DFT results

1. U2RuGa8 in P4/mmm, #123, +2.4% uniaxial deformation along [001], cell otherwise fixed: LDA (remark: not the ground state; doubtful) total magnetic moment per atom 0.27 μB per atom
2. LiMnAsO in Pmma, #51: PBEsol total magnetic moment per atom 0.00 μB per atom
3. Ni8Ag in I4/mmm: r²SCAN total magnetic moment per atom 0.63 μB per atom
4. CsTiI3 in P6_3/mmc, #194, +2% equibiaxial strain in (10-10), other strain components zero: MS-PBEl total magnetic moment per atom 0.40 μB per atom
5. Cu3InO6 in Cmmm, #65: PBEsol total magnetic moment per atom 0.08 μB per atom
6. Mg2MoInO6 in R3: SCAN total magnetic moment per atom 0.10 μB per atom
7. Mn3FePd2 in P4/mmm, #123: LDA total magnetic moment per atom 1.81 μB per atom
8. BaLaFe2O5 in P4/mmm, #123: PBEsol total magnetic moment per atom 0.79 μB per atom
9. FeAl in Pm-3m, +2% uniaxial strain along [110], other dimensions held: LDA total magnetic moment per atom 0.33 μB per atom
10. UAsSe in P4/nmm: r²SCAN total magnetic moment per atom 0.88 μB per atom [observed: saturation moment per atom = 0.43 μB (4.2 K, spontaneous moment from easy-axis magnetisation)]
11. CrRuP in Pnma, #62, at p = 7.5 GPa: rSCAN total magnetic moment per atom 0.00 μB per atom
12. NbCo2 in P6_3/mmc, #194, -1.5% uniaxial deformation along [0001], cell otherwise fixed: AM05 total magnetic moment per atom 0.26 μB per atom
13. Mg4MnPd5 in P4/mmm, #123: HSE06 (remark: not the ground state) total magnetic moment per atom 0.48 μB per atom
14. CoNi in Pm-3m, #221: WC total magnetic moment per atom 1.15 μB per atom [observed: Co0.5Ni0.5 (alloy, fcc, Fm-3m): saturation moment per atom = 1.173 μB (298 K)]
15. Fe5CoMn6 in Immm: r²SCAN total magnetic moment per atom 3.20 μB per atom
16. Pt5Ni in P4/mmm, spins ferromagnetic: vdW-DF2 (remark: doubtful) total magnetic moment per atom 0.18 μB per atom
17. Ti2FeIrCo2Al2 in P-4m2, #115: WC total magnetic moment per atom 0.11 μB per atom
18. SmSb2O4Cl in P4/mmm, #123: SOGGA total magnetic moment per atom 0.62 μB per atom
19. BaOsF6 in R-3m, #166: r²SCAN total magnetic moment per atom 0.25 μB per atom
20. Y3MnAl3Pb2 in P-62m, #189: r²SCAN total magnetic moment per atom 0.32 μB per atom
21. Cr7Sn in I4/mmm: SOGGA (remark: doubtful) total magnetic moment per atom 0.23 μB per atom
22. Rb2IrCl2Br4 in I4/mmm, #139, keeping the Cs2IrCl2Br4 lattice: BLYP (remark: doubtful: the smearing may have much effect on the result) total magnetic moment per atom 0.07 μB per atom
23. LiTiCoSn in F-43m, on the lattice of LiTiRhSn: LDA total magnetic moment per atom 0.00 μB per atom
24. Cs2KVBr6 in Fm-3m, #225, keeping the Cs2KVCl6 lattice: PBEsol total magnetic moment per atom 0.20 μB per atom